B2 GaRu in Pm-3m, no. 221 by DFT-PBEsol => a 2.989 Å, density 10.62 g/cc, mean NN distance 2.589 Å [expt.: a = 3.01 Å (diffraction)]